r2SCAN run on orthorhombic Bi2SiO5 (Cmc21, no. 36) finished: cell volume per atom = 14.0 Å3/atom
r2SCAN+U run on VPb2Tl2O5 (P21/m, no. 11) finished: cell volume per atom = 26.8 Å3/atom
r2SCAN run on MoZr2C3 (P63/mmc, no. 194) finished: cell volume per atom = 11.9 Å3/atom
HSE06 run on OsWGe (F-43m, no. 216) finished: cell volume per atom = 17.0 Å3/atom
r2SCAN run on TaO2Br (P6/mmm, no. 191) finished: cell volume per atom = 27.5 Å3/atom
r2SCAN run on SnK2Te3 (Cmcm, no. 63) finished: cell volume per atom = 41.4 Å3/atom [lab value: SnK2Te3 (Cmce): volume 36.01 Å³/atom (170 K, diffraction)]
r2SCAN run on Ga4Pd5O16 (C2/m, no. 12) finished: cell volume per atom = 13.4 Å3/atom
r2SCAN run on V2Ru3O10 (P42/mnm, no. 136) finished: cell volume per atom = 10.2 Å3/atom
r2SCAN+rVV10 run on AgBS2 (I-42d, no. 122) finished: cell volume per atom = 15.9 Å3/atom
r2SCAN run on VNbLaSrO6 (P21, no. 4) finished: cell volume per atom = 12.6 Å3/atom
HSE06 run on Pb3WO6 (R3) finished: cell volume per atom = 16.6 Å3/atom
r2SCAN run on Th6K7F31 (R3, no. 146) finished: cell volume per atom = 16.2 Å3/atom
r2SCAN+rVV10 run on SnCaTe2 (P4/nmm, no. 129) finished: cell volume per atom = 32.0 Å3/atom
r2SCAN+rVV10 run on Cd4Mg2YLiTe8 (P-3m1, no. 164) finished: cell volume per atom = 32.9 Å3/atom
r2SCAN+D4 run on AsP (Cmc21, no. 36) finished: cell volume per atom = 21.7 Å3/atom
r2SCAN run on Mg3Cs4Br2Cl8 (Cmce, no. 64) finished: cell volume per atom = 31.2 Å3/atom
r2SCAN run on VTi2Mg6O5N4 (P2/c, no. 13) finished: cell volume per atom = 9.4 Å3/atom
r2SCAN+D4 run on AsTe2 (P-3m1, no. 164) finished: cell volume per atom = 27.6 Å3/atom
r2SCAN run on Zr4MgC4O (I4/m, no. 87) finished: cell volume per atom = 12.7 Å3/atom
r2SCAN+rVV10 run on CuSiB6 (Cmce) finished: cell volume per atom = 8.9 Å3/atom
r2SCAN+rVV10 run on GaIn3S4 (R3m, no. 160) finished: cell volume per atom = 25.1 Å3/atom
r2SCAN run on CuPd4H2 (Immm, no. 71) finished: cell volume per atom = 11.0 Å3/atom
r2SCAN run on K2Ag2Au (Immm) finished: cell volume per atom = 28.1 Å3/atom
HSE06+D3 run on SiTe (Pnma, no. 62) finished: cell volume per atom = 25.1 Å3/atom